Simulation summary

RbAgF2 (R-3m) | LDA | calculated band gap: 2.62 eV
LiYTe2 (I41/amd, tetragonal) | r²SCANh | calculated band gap: 1.76 eV
Mg4CdZnO6 (C2/m, monoclinic) | HSE06 | calculated band gap: 4.18 eV
AlB3Sb3As (Pm) | r²SCAN+SOC | calculated band gap: 0.00 eV
Cd2Sn2P3Sb (C2, monoclinic) | HSE12 | calculated band gap: 1.00 eV
CaMgGe (P4/nmm) | optPBE-vdW (remark: doubtful: the gap is so narrow that the bands may be crossed or inverted) | calculated band gap: 0.11 eV
CaSF6 (C2, monoclinic) | WC | calculated band gap: 4.36 eV
ferroelectric LiNbO3, at 3 GPa | r²SCAN | calculated band gap: 4.01 eV [lab value: LiNbO3 (R3c) at ambient pressure: optical gap = 3.8 eV (single crystal, approximate, absorption edge at 330 nm)]
Ba4PtP (P2/m, monoclinic), +0.5% biaxial strain in the (010) plane | HSE06 | calculated band gap: 0.00 eV
YSeF (P-6m2, hexagonal) | HSE06 | calculated band gap: 2.33 eV
GaAlAs2 (P3m1, trigonal) | PBE0@PBE | calculated band gap: 2.19 eV
Ca3SiO (Imma, orthorhombic), -1.2% uniaxial strain along [010] | PBEsol | calculated band gap: 0.00 eV [lab value: unstrained Ca3SiO (Imma): band gap = 0.87 eV (powder, diffuse reflectance)]
quaternary Heusler MnCoNiSn (F-43m), -0.5% biaxial strain in the (001) plane | HISS | calculated band gap: 0.00 eV
Hf4S5Te3 (Pm, monoclinic), -0.8% uniaxial strain along [100] | HISS+SOC (remark: doubtful) | calculated band gap: 0.39 eV
InGaSe2 (R3m, rhombohedral) | rVV10 (remark: doubtful: the gap is so narrow that the bands may be crossed or inverted) | calculated band gap: 0.04 eV
Ag2GeS3 (Cc), +1% biaxial strain in the (010) plane | PBEsol | calculated band gap: 0.27 eV [lab value: Ag2GeS3 (Cmc21): optical gap = 2.04 eV (extrapolated as for an indirect gap, at an unstated temperature, by diffuse reflectance, on a polycrystalline sample)]
CdZnS2 (P-4m2, tetragonal), at 1.5 GPa | WC | calculated band gap: 1.33 eV
ScGaN2 (Cm, monoclinic) | rVV10 | calculated band gap: 1.83 eV
Rb3LaBr6 (C2/m, monoclinic) | HSE06 | calculated band gap: 5.50 eV
Nb9Fe2Ru (C2/m), +2% biaxial strain in the (001) plane | LDA (VWN) | calculated band gap: 0.00 eV
Al2SiGeTe6 (Cm, monoclinic) | HSE06 | calculated band gap: 1.68 eV
PdAu2Zn2 (R-3m, rhombohedral), at 1.5 GPa | HSE06 | calculated band gap: 0.00 eV
Sn2Nb2O7 (C2/m) | SOGGA11 | calculated band gap: 1.49 eV [lab value: Sn2Nb2O7 (pyrochlore, Fd-3m): band gap = 2.4 eV]
GdAlO3 (R-3c) | HSE06 | calculated band gap: 6.39 eV [lab value: GdAlO3 (Pnma): optical gap = 7.08 eV (host exciton energy)]